Simulation summary

compound  symmetry  system  functional  remark  result  experiment
zinc-blende MgSe  F-43m  temperature: 300, grain: 20  Boltzmann equation in PET-MAD, on a structure that the potential relaxed and DFT didn't  -  share of the lattice thermal conductivity that is tunnelling between modes at 300 K by the Boltzmann equation in a learned potential 1.03 %; share of the heat-carrying phonons' scattering that is by four-phonon collisions at 300 K by the Boltzmann equation in a learned potential 15.6 %; free path beyond which half of the heat is carried at 300 K by the Boltzmann equation in a learned potential 82.1 nm; lattice thermal conductivity along a at 300 K by the Boltzmann equation in a learned potential 24.75 W/(m K); lattice thermal conductivity along b at 300 K by the Boltzmann equation in a learned potential 24.75 W/(m K); lattice thermal conductivity along c at 300 K by the Boltzmann equation in a learned potential 24.75 W/(m K)  -
beryllium telluride  P6₃mc  -  r2SCAN+rVV10  -  magnetic moment 0.00 μB/atom  -
SrO2  Immm  -  r²SCAN  -  volume 15.2 Å³/atom  SrO2 (I4/mmm): volume = 13.76 Å³/atom (diffraction)
tin sesquisulfide  R3̄m  -  r2SCAN+rVV10  -  volume 23.1 Å³/atom  Sn2S3 (Pnma): volume = 23.28 Å³/atom (diffraction)
yttrium disulfide  P4/nmm  -  r²SCAN  -  contrast of the reflectance between polarisations at 633 nm 55 points  -
Ag₂InIrO₄  P3̄1m  temperature: 300, grain: 50, mass of: In, mass: 27.0  Boltzmann equation in r2SCAN, with In's mass set to 27  -  mean lattice thermal conductivity at 300 K by the Boltzmann equation in r2SCAN, with one element's mass changed 16.32 W/(m K); lattice thermal conductivity in its best direction at 300 K by the Boltzmann equation in r2SCAN, with one element's mass changed 18.99 W/(m K); lattice thermal conductivity in its worst direction at 300 K by the Boltzmann equation in r2SCAN, with one element's mass changed 10.99 W/(m K); ratio of the best direction's lattice thermal conductivity to the worst's at 300 K by the Boltzmann equation in r2SCAN, with one element's mass changed 1.73; mean lattice thermal conductivity with one isotope of each element at 300 K by the Boltzmann equation in r2SCAN, with one element's mass changed 16.41 W/(m K); mean width of the phonons, as a share of their frequency, at 300 K by the Boltzmann equation in r2SCAN, with one element's mass changed 2.23 %  -
(001) Y₁₀AuP₅S₄ surface  P4/mmm  -  r²SCAN  -  surface energy 0.75 J/m2  -
AgGeSbSe₃  Cc  -  r²SCAN  -  volume 26.6 Å³/atom  -
LiCoSiO₄  P4₁22  -  r2SCAN+U  -  bulk modulus 189 GPa  -
MoBO₄  I4₁/amd  -  r2SCAN+U  -  volume 8.9 Å³/atom  -
(100) TaIrGe surface  F4̄3m  -  r2SCAN+rVV10  may be polar  surface energy 3.12 J/m2  -
LiCo₄GaO₈  P6₃mc  -  r2SCAN+U  -  volume 8.8 Å³/atom  -
β-KBiP₂Se₆  -  -  r²SCAN  -  bulk modulus 15 GPa  -
Ho₃Zr₂Al₄  P6₃/mcm  -  r2SCAN, for the best-conducting or the mean polarisation  above a zero of ε1 at 0.36 eV that is too damped to count  energy of the lowest plasmon for the best-conducting or the mean polarisation 14.75 eV  -
HgAl2SiSb4  I-42m  temperature: 300  r²SCAN  -  lattice thermal conductivity in its best direction at 300 K by the Boltzmann equation in r2SCAN 5.48 W/(m K); mean lattice thermal conductivity with one isotope of each element at 300 K by the Boltzmann equation in r2SCAN 5.24 W/(m K); share of the heat-carrying phonons' scattering that is by four-phonon collisions at 300 K by the Boltzmann equation in r2SCAN 19.4 %; free path beyond which half of the heat is carried at 300 K by the Boltzmann equation in r2SCAN 90.2 nm; lattice thermal conductivity along a at 300 K by the Boltzmann equation in r2SCAN 5.48 W/(m K); lattice thermal conductivity along b at 300 K by the Boltzmann equation in r2SCAN 5.48 W/(m K)  -
CaAu₂Si₂  I4/mmm  -  PBEsol  -  shear modulus 39 GPa; Young's modulus 105 GPa  -